DFT results

Task: estimate the r2SCAN result for Sc<sub>5</sub>CuSe<sub>6</sub>S<sub>2</sub> (R3m, rhombohedral) ((0001) plane strained biaxially by +1%, remaining dimensions unchanged).
Answer: energy relative to the unstrained cell 2.067 meV/atom and mean in-plane stress, positive in tension 1.472 GPa

Q: What does PBEsol give for MnPdPtNi (Pmmm, orthorhombic)?
A: The density is 13.02 g/cm³, the mean distance to the nearest neighbour is 2.634 Å, the lattice constant a is 3.653 Å, the lattice constant b is 3.795 Å, the lattice constant c is 3.818 Å and the mean distance from the Pd site to its 12 nearest neighbours is 2.656 Å.

Task: estimate the PET-OMat-S (machine-learned potential) result for WNb<sub>5</sub>Al<sub>2</sub> (P-4m2, tetragonal).
Answer: elastic constant C44 53.45 GPa, Poisson's ratio (Hill average) 0.341, longitudinal speed of sound in a polycrystal 5.282 km/s, transverse speed of sound in a polycrystal 2.593 km/s and elastic Debye temperature 335.2 K

Task: estimate the BLYP result for TaMoB (Cmcm, orthorhombic) (remark: doubtful: it includes the strain energy of another functional's geometry).
Answer: formation energy -0.42 eV per atom

Task: estimate the PBEsol result for Hf<sub>4</sub>ScGaN<sub>2</sub> (P-6m2, hexagonal).
Answer: volume 16.1 Å³ per atom

Task: estimate the EV93 result for CsMg<sub>3</sub>CdBi<sub>3</sub> (Pmm2, orthorhombic).
Answer: mean electron effective mass 0.15 electron masses

Task: estimate the PBEsol result for Pt<sub>7</sub>Ni (I4/mmm, tetragonal) (remark: not the ground state).
Answer: volume 14.5 Å³ per atom

Task: estimate the PBEsol result for RaSnCl<sub>6</sub> (R-3, rhombohedral).
Answer: volume 26.3 Å³ per atom

Q: What does HISS give for Hf<sub>4</sub>TaN<sub>4</sub> (I4/m, tetragonal)?
A: The lowest optical phonon at the zone centre (negative if imaginary) is 128.6 cm⁻¹.

Task: estimate the LDA result for Mg<sub>6</sub>BiSbN (F-43m, cubic) (biaxially strained by +3% in the (001) plane).
Answer: calculated band gap 0.00 eV

Task: estimate the PBEsol result for PbHgS<sub>2</sub> (C2/m, monoclinic).
Answer: volume 22.8 Å³ per atom

Q: What does HSE06 give for MgZnPt<sub>6</sub> (Fm-3m, cubic)?
A: The volume is 14.9 Å³ per atom.

Task: estimate the r2SCAN result for Fe<sub>2</sub>NiRhGe<sub>8</sub> (Immm, orthorhombic).
Answer: formation energy 0.05 eV per atom

Task: estimate the r²SCAN+rVV10 result for HfTaSe<sub>3</sub>Te (Pm, monoclinic).
Answer: formation energy -1.05 eV per atom

Task: estimate the LDA result for NaLaNiCuAs<sub>2</sub> (P-6m2, hexagonal) ((0001) plane strained biaxially by +1.6%, remaining dimensions unchanged).
Answer: density of states within about 0.4 eV of the Fermi level 0.580 states/eV per atom

Q: What does PBEsol give for Ge<sub>10</sub>Sn<sub>3</sub>SiC<sub>2</sub> (Cm, monoclinic) (uniaxial [010] strain of +1.2%)?
A: The density of states within about 0.4 eV of the Fermi level is 0.191 states/eV per atom, the energy relative to the unstrained cell is 0.836 meV/atom and the uniaxial stress, positive in tension is 1.088 GPa.

Task: estimate the r2SCAN result for Cd<sub>6</sub>S<sub>5</sub>Te (C2, monoclinic).
Answer: lattice constant a 13.38 Å, lattice constant b 5.986 Å, lattice constant c 8.469 Å, density 4.965 g/cm³, mean distance to the nearest neighbour 2.568 Å and β of the conventional cell 108.4 °

Q: What does HSE06+D3(BJ) give for C<sub>9</sub>H<sub>7</sub>P<sub>3</sub> (P-1, triclinic)?
A: The volume is 12.9 Å³ per atom.

Experiment gives MnB (Pnma) a saturation moment per atom of 0.96 μB (0 K).
Task: estimate the AM05 result for beta-MnB.
Answer: net magnetic moment 0.88 μB per atom

Q: What does LAK give for ThCuPO (P4/nmm, tetragonal) (remark: doubtful: it includes the strain energy of another functional's geometry)?
A: The formation energy is -2.22 eV per atom.

Q: What does r2SCAN give for brannerite-type ZnV<sub>2</sub>O<sub>6</sub> (under uniaxial strain of +2% in the [001] direction, other dimensions fixed)?
A: The hole mass (harmonic mean over directions) is 1.290 m_e, the energy relative to the unstrained cell is 1.948 meV/atom and the uniaxial stress, positive in tension is 3.166 GPa.

Q: What does PBEsol give for Hf<sub>2</sub>SnV<sub>2</sub>Se<sub>10</sub> (P-3m1, trigonal)?
A: The net magnetic moment is 0.15 μB per atom.

Task: estimate the G0W0+BSE result for PF<sub>3</sub> (Ama2, orthorhombic) (biaxially strained by +0.75% in the (100) plane).
Answer: binding energy of the lowest direct exciton 2.895 eV, energy of the lowest bright exciton 7.588 eV and refractive index at 589 nm with excitons 1.395

Q: What does HSE06 give for Sn5Pb4Si3 (P3m1) (+3% biaxial strain in the (11-20) plane)?
A: The calculated band gap is 0.00 eV.

Q: What does MGGAC give for IrCr2SbO8 (Cmmm) (+1.5% uniaxial strain along [001]) (remark: doubtful)?
A: The calculated band gap is 0.00 eV.

Q: What does rVV10 give for C13H6S12 (P-1) (at 0.5 GPa)?
A: The mean electron effective mass is 2.08 electron masses.

Task: estimate the r²SCAN+rVV10 result for rhombohedral ordered Ga2S0.5Se0.5Te2 (R3m).
Answer: density 5.989 g/cm³, mean distance to the nearest neighbour 2.676 Å, lattice constant a 3.841 Å, lattice constant c 58.61 Å and mean distance from the Ga site to its 6 nearest neighbours 2.741 Å

Q: What does r²SCAN+rVV10 give for Ca<sub>2</sub>PdGa<sub>3</sub>Al<sub>4</sub> (P-4m2, tetragonal)?
A: The calculated band gap is 0.00 eV.

When BaCrF6 (R-3m) is measured, the volume is 13.83 Å³/atom (diffraction).
Q: What does SCAN+rVV10 give for BaCrF6 (Fm-3m)?
A: The volume is 21.2 Å³ per atom.

Q: What does r2SCAN give for Ca<sub>3</sub>Hg<sub>2</sub>As<sub>4</sub> (C2/m, monoclinic)?
A: The mean distance from the Hg site to its 4 nearest neighbours is 2.760 Å.

Task: estimate the rVV10 result for C<sub>20</sub>H<sub>16</sub>Br<sub>2</sub> (P-1, triclinic) (at p = 1.5 GPa).
Answer: mean electron effective mass 1.36 electron masses

Task: estimate the LDA result for VMo<sub>2</sub>TaSe<sub>8</sub> (P3m1, trigonal) (uniaxial [11-20] strain of +1.5%).
Answer: net magnetic moment 0.07 μB per atom